Calculated properties

AgCu$_{2}$BiF$_{8}$ [I-4, #82], neutral Ag antisite on the Cu site (site 2 of 2), 24-atom cell | r²SCAN | largest local magnetic moment (spin contribution): 0.758 Bohr magnetons
GeCu$_{2}$O$_{4}$ [C2/c, #15] | mBJ | largest local magnetic moment (spin contribution): 0.779 Bohr magnetons; vs experiment: GeCu2O4 (I41/amd): ordered moment 0.89 μB (for Cu, 2 K, neutron powder diffraction)